## ordered Hf1.5Zr1.5SiO8 in C2
DFT (PBEsol) results
computed smallest direct gap: 4.112 eV

## ZnSiSe3, nanosheet
DFT (PBEsol) results
remark: doubtful
work function: 5.07 eV

## CuZrSi2 in P4/nmm, -1% (001) biaxial strain
PET-MAD-S 1.6 (machine-learned potential) results
volume: 15.3 Å³ per atom

## FePd in Pm-3m, in the CoFe lattice
DFT (PBEsol) results
net moment: 1.55 μB per atom
expt.: unstrained FePd (alloy, Fm-3m): saturation moment per atom 1.685 μB (magnetic induction)